Calculated properties

Compound & Symmetry & System & Method & Remark & Result & experimental value \\
\hline
33R-silicon carbide & - & start: r²SCAN & G₀W₀@r²SCAN & - & minimum over k of E$_{c}$(k) − E$_{v}$(k) in r2SCAN-based G0W0 4.97 eV; energy of the minimum direct gap above E$_{g}$ in r²SCAN-based G₀W₀ 1.32 eV & SiC (3C, F-43m): smallest direct gap = 6.0 eV (298 K) \\
Al2CO & Pna21 & - & QSGW with the vertex & - & vertex-corrected QSGW band gap 4.60 eV; minimum direct band gap from QSGW with vertex corrections 5.13 eV & - \\
KSc4Zr4Nb2C9F2 & R-3m & - & DFT-r2SCAN & - & total magnetic moment per atom 0.00 Bohr magnetons per atom & - \\
KLa2Ti6Bi10 & Fmmm & - & r²SCAN+rVV10 & - & density 8.64 g/cm^3; decomposition energy ΔE$_{d}$ (compound minus competing phases) 8 meV atom⁻¹; energy of cohesion 3.92 eV/atom; electronic density of states at the Fermi level N(E$_{F}$) 0.64 per eV per atom & - \\
tetragonal ordered K$_{2}$Te$_{0.5}$Se$_{0.5}$ & P4/mmm & - & r²SCAN+rVV10 & - & mean surface energy of the equilibrium morphology 0.21 J m-2; Wulff area fraction of the main facet family 100 %; ECS flatness 1; elongation of the equilibrium crystal shape 1.01; ECS sphericity 0.85; energy of formation of a 5 nm nanocrystal -1.163 eV/atom & - \\
tetragonal Cu$_{3}$La$_{2}$Sr$_{2}$O$_{10}$ & I4/mmm & - & DFT-r2SCAN & - & cell volume per atom 12.0 Å^3/atom & - \\
KCu3Ni3Ga(P2O7)4 & P2 & - & r²SCAN+U & - & total magnetic moment per atom 0.02 Bohr magnetons per atom & - \\
orthorhombic Zr$_{4}$YN$_{6}$ & Cmcm & (001)-oriented surface & RPA, on RPBE's structures & - & ΔE$_{ads}$ of CO at the RPA level -1.43 eV & - \\
orthorhombic molybdenum diphosphide & Pnma & - & DFT-r2SCAN & - & cell volume per atom 16.9 Å^3/atom & - \\
Mn3V2O8 & P4332 & (100) surface & r²SCAN+U & may be polar & surface energy σ 0.91 J m-2 & - \\
orthorhombic La$_{3}$SrSb$_{4}$ & Cmmm & - & r²SCAN+rVV10 & - & total magnetic moment per atom 0.00 Bohr magnetons per atom & - \\
rhombohedral InCdPSe & R3m & - & r²SCAN+rVV10 & - & formation energy of the most stable exchange antisite pair 0.41 eV & - \\
triclinic ScSiTe$_{3}$ & P$\bar{1}$ & - & r²SCAN+rVV10 & - & shear modulus 16 GPa; tensile modulus 38 GPa & - \\
monoclinic Cs$_{20}$Ag$_{2}$Cu$_{8}$GeNb$_{8}$MoTe$_{40}$ & C2 & - & DFT-r2SCAN & - & density 4.77 g/cm^3; decomposition energy ΔE$_{d}$ (compound minus competing phases) 13 meV atom⁻¹; energy of cohesion 3.33 eV/atom & - \\
monoclinic V$_{7}$Nb$_{5}$O$_{30}$ & P2 & (010)-oriented surface & band alignment in G0W0 (on r²SCAN's bands) & - & G₀W₀ ionisation potential (IP) 9.72 eV; G0W0 electron affinity of the most stable surface 6.59 eV & - \\
tetragonal MoTi$_{4}$B$_{2}$HTe & I4/mcm & - & DFT-PBEsol & - & shear modulus 129 GPa; tensile modulus 314 GPa & - \\
monoclinic ordered Cs$_{0.5}$Na$_{0.5}$Sn$_{0.25}$Si$_{2.75}$As$_{2}$P & Pm & - & DFT-r2SCAN & - & cell volume per atom 27.5 Å^3/atom & - \\
rhombohedral Ag$_{3}$F$_{4}$ & R$\bar{3}$m & (11$\bar{2}$6)-oriented surface & r²SCAN+rVV10 & - & surface energy σ 0.49 J m-2 & - \\
cubic ThCa$_{3}$N$_{3}$ & Pm$\bar{3}$m & - & r²SCAN+rVV10 & - & density 5.15 g/cm^3; decomposition energy ΔE$_{d}$ (compound minus competing phases) 45 meV atom⁻¹; energy of cohesion 5.24 eV/atom; electronic density of states at the Fermi level N(E$_{F}$) 0.06 per eV per atom & - \\
trigonal Rh$_{2}$Pt$_{4}$Pd$_{9}$Cs$_{2}$Te$_{30}$ & P$\bar{3}$1m & - & r²SCAN+rVV10 & - & heat of formation -0.44 eV/atom & - \\
cubic Ni$_{7}$H$_{8}$ & Fm$\bar{3}$m & - & DFT-r2SCAN & - & calculated E$_{g}$ 0.00 eV & - \\
tetragonal Zn$_{8}$Cu$_{16}$PbSi$_{7}$Te$_{32}$ & P$\bar{4}$2m & - & HSEsol & - & density 5.90 g/cm^3; decomposition energy ΔE$_{d}$ (compound minus competing phases) 10 meV atom⁻¹ & - \\
FeCr2S4 & C2/m & (20-1) surface & RPBE & - & RPBE adsorption energy of H 0.20 eV & - \\
rhombohedral ScS$_{2}$H & R3m & - & the study of doping limits (r²SCAN+rVV10, against HSE06's band edges) & - & p-type doping limit above the VBM 0.56 eV; depth of the n-type pinning level below the bottom of the conduction band 1.30 eV; doping limit (lesser of n-type and p-type) 0.56 eV & - \\
rhombohedral GaB$_{6}$ & R$\bar{3}$m & - & DFT-r2SCAN & - & heat of formation 0.09 eV/atom & - \\
orthorhombic Au$_{5}$Cu & Imm2 & (010)-oriented surface & DFT-r2SCAN & - & surface energy σ 0.65 J m-2 & - \\
tetragonal SbB$_{5}$As$_{4}$O$_{20}$ & I$\bar{4}$ & - & DFT-r2SCAN & - & shear modulus 41 GPa; tensile modulus 98 GPa & - \\
Sc4Hf3O12 & P1 & - & DFT-r2SCAN & - & total magnetic moment per atom 0.00 Bohr magnetons per atom & - \\
monoclinic SnBa$_{3}$Si$_{2}$O$_{8}$ & C2 & - & DFT-r2SCAN & - & total magnetic moment per atom 0.00 Bohr magnetons per atom & - \\
orthorhombic tin disulfide & Pnma & (001)-oriented surface & r²SCAN+rVV10 & - & E$_{vac}$ − E$_{VBM}$ 6.17 eV & SnS2 (2H polytype, hexagonal layered, P-3m1): ionisation energy = 6.44 eV (single crystal, (001) face, 300 K, XPS valence band and secondary electron cut-off) \\
tetragonal beryllium carbonate & I4$_{1}$/acd & - & DFT-HSE06 & - & calculated minimum direct band gap 8.03 eV & - \\
rhombohedral cadmium chloride & R$\bar{3}$m & - & r²SCAN+rVV10 & - & hole self-trapping energy 0.46 eV; energy of the self-trapped hole level above the valence band maximum 1.97 eV; hole polaron hopping barrier 0.15 eV & - \\